Calculated properties

We ran GAM on Sr6SbP5 (space group No. 157) (lattice parameters set to Ca6SbP5 values) and found that its directional harmonic mean hole mass ⟨1/m_h*⟩⁻¹ is 0.527 m_0.

We ran MACE-MPA-0 (machine-learned potential) on cubic CaF2 (+0.5% [111] uniaxial strain) and found that its ΔE vs. the undeformed cell is 0.070 meV per atom and its stress along the uniaxial loading direction (positive for tension) is 0.319 GPa.

We ran PBEsol on tetrabasic lead sulfate (Pb5SO8) (under biaxial strain of -2% in the (001) plane) and found that its a-axis length is 7.198 Å, its cell length b is 11.43 Å, its lattice parameter c is 11.77 Å, its ρ is 8.202 g/cc, its mean nearest-neighbour distance is 1.978 Å and its minimum first-shell coordination distance d_min of S is 1.490 Å. In the lab, Pb5SO8 (P21/c) shows a = 7.297, b = 11.698, c = 11.498 Å (diffraction, on the paper's own axes). In the lab, unstrained Pb5SO8 (monoclinic, P21/c) shows a density of 8.095 g/cm³ (calculated from X-ray cell).

We ran HSE06 on HfFeAl5 (space group P4/mmm) (-2.4% biaxial strain in the (110) plane) and found that its calculated band-gap energy is 0.00 eV.

We ran PET-OMat-S (machine-learned potential) on Ga5Al3Sb5As3 (space group No. 6) and found that its E_f is -0.10 eV atom⁻¹.

We ran HSE06 on Co2Al2Si (space group No. 164) and found that its single-crystal elastic constant C33 is 318.8 GPa, its single-crystal elastic constant C44 is 118.3 GPa, its Hill-averaged Poisson ratio is 0.258, its longitudinal wave speed c_L in a polycrystal is 7.745 km/s, its v_t (polycrystal) is 4.424 km/s and its Debye temperature (elastic) is 630.8 K.

We ran GLLB-SC on Rb2InGaAs2O (space group No. 8) (at 3 GPa) (remark: doubtful) and found that its directional harmonic mean hole mass ⟨1/m_h*⟩⁻¹ is 0.464 m_0.

When TiPtAl2 (space group P4/mmm) (on the lattice of TiNiAl2) is calculated with PBEsol, the mean density of states in a window of roughly ±0.2 eV centred on E_F is 0.330 states/eV per atom and the average Fermi velocity is 4.386 10⁵ m/s.

We ran PBEsol on Ta15Co (space group Cmmm) and found that its Debye temperature (elastic) is 249.6 K.

We ran PBEsol on Ti3AuIn2 (space group P4/mmm) (-3% biaxial strain in the (001) plane) and found that its cell volume per atom is 17.3 Å3/atom.

When La4Sn3 (space group R-3) is calculated with optB88-vdW, the E_f is -0.74 eV atom⁻¹.

We ran evGW0@r2SCAN on Mg2Ti2Ir2InAl (space group No. 115) (under biaxial strain of -1% in the (001) plane) and found that its E_onset (α = 10 μm⁻¹) is 1.701 eV, its R at 589 nm is 55.61 %, its refractive index n (λ = 589 nm) is 6.118, its 589 nm extinction coefficient is 2.114, its refractive index n (λ = 193 nm) is 1.482 and its 193 nm extinction coefficient is 2.533.